Calculated properties

With DFT (PBEsol), we obtain for alpha-Sr₂CrO₄ a magnetic moment of 0.28 μB/atom. In experiments on Fe3Ge (P63/mmc), the net moment is 1.64 μB/atom (give or take 0.09, at 5 K, by vibrating-sample magnetometry, on a polycrystal). With DFT-LDA, we obtain for D019 Fe₃Ge in P6₃/mmc a magnetic moment of 1.45 μB/atom. Measurements on Co (Fm-3m) find a saturation moment per atom of 1.7 μB (fcc, bulk phase value). With DFT (PBE), we obtain for fcc Co a magnetic moment of 1.66 μB/atom. Calculations on a (110)-oriented surface of Fe₂CoNi in P4/mmm (d_slab = 6.2 Å) with DFT (PBE) yield a magnetic moment of 2.04 μB/atom. With DFT (PBE), we obtain for NiCoAl in F-43m a magnetic moment of 0.37 μB/atom. Calculations on a (111)-oriented surface of L12 Fe₃Ga (d_slab = 8.3 Å) with DFT (PBE) yield a magnetic moment of 1.72 μB/atom. With DFT (r2SCAN), we obtain for CoNiCuPd in Pmm2 a magnetic moment of 0.71 μB/atom. Calculations on Ag₂Cr₃S₆Te in P6̄2m with rev-vdW-DF2 yield a magnetic moment of 0.17 μB/atom. With LDA+U, we obtain for Bi2FeAlO6 in R3 a magnetic moment of 0.50 μB/atom. With DFT (r2SCAN), we obtain for a sheet of SnMgTiTe₄ in R3m (thickness of 2 layers) a magnetic moment of 0.06 μB/atom. With DFT-LDA, we obtain for Mn₃FeRu₂As₃ in Amm2 a magnetic moment of 1.34 μB/atom. Calculations on a (110)-oriented surface of B2 CoFe (d_slab = 12.1 Å) with DFT (PBE) yield a magnetic moment of 2.27 μB/atom.